{"compound": "ordered InP0.5As0.5", "space_group": "P-4m2, tetragonal", "system": "under uniaxial strain of +3% in the [100] direction", "method": "LAK", "calculated smallest direct gap [eV]": 0.702}
{"compound": "normal spinel Mg2TiO4", "space_group": "Fd-3m", "method": "DFT-PBEsol", "calculated smallest direct gap [eV]": 4.549}
{"compound": "Y6ScGaN8", "space_group": "C2/m", "system": "+1% uniaxial strain along [001]", "method": "DFT-PBEsol", "calculated smallest direct gap [eV]": 0.597}
{"compound": "HfO2", "system": "two-dimensional (2D) nanosheet", "method": "HSEsol", "calculated smallest direct gap [eV]": 6.688}
{"compound": "CuAu-ordered Ga0.5Al0.5N", "method": "DFT-HSE06", "calculated smallest direct gap [eV]": 3.945}
{"compound": "MgZn4S5", "space_group": "R3m", "system": "+3% biaxial strain in the (0001) plane", "method": "DFT-r2SCAN", "calculated smallest direct gap [eV]": 2.658}
{"compound": "TiSi3O8", "space_group": "P-4", "method": "PBE0", "calculated smallest direct gap [eV]": 6.924}
{"compound": "novgorodovaite (CaCH2O3Cl)", "system": "(001) biaxial strain, ε = -1.5%", "method": "HSE06@PBE", "calculated smallest direct gap [eV]": 5.227}
{"compound": "SnSSe", "system": "two-dimensional (2D) nanosheet, biaxial strain ε∥ = +2.4%", "method": "DFT-r2SCAN", "calculated smallest direct gap [eV]": 1.740}
{"compound": "ordered MgGe0.5Si0.5O3", "space_group": "R3, rhombohedral", "method": "DFT-PBEsol", "calculated smallest direct gap [eV]": 4.807}
{"compound": "fluorite-type HgF2", "system": "pressure: 2.5 GPa", "method": "GW (G₀W₀@PBE)", "calculated smallest direct gap [eV]": 2.583}
{"compound": "4H-SiC", "space_group": "P63mc", "system": "-1% uniaxial strain along [0001]", "method": "DFT-HSE06", "calculated smallest direct gap [eV]": 4.446, "measured": "unstrained SiC (cubic, F-43m): smallest direct gap = 6.0 eV (300 K)"}
{"compound": "cubic BaSnO3", "space_group": "Pm-3m, cubic", "method": "HSE06@PBE", "calculated smallest direct gap [eV]": 2.979, "measured": "smallest direct gap = 3.1 eV (cubic perovskite, single crystal, optical transmission)"}
{"compound": "ordered Ge0.5Si2.5N4", "space_group": "Pm, monoclinic", "method": "PBE0@PBE", "calculated smallest direct gap [eV]": 6.373}
{"compound": "CdMg3SeTe3", "space_group": "Pmm2", "method": "DFT-PBEsol", "calculated smallest direct gap [eV]": 1.615}
{"compound": "ordered Si0.5Ge0.5", "space_group": "Pm, monoclinic", "system": "under uniaxial strain of -1.6% in the [010] direction", "method": "HSE06@PBE", "calculated smallest direct gap [eV]": 0.864}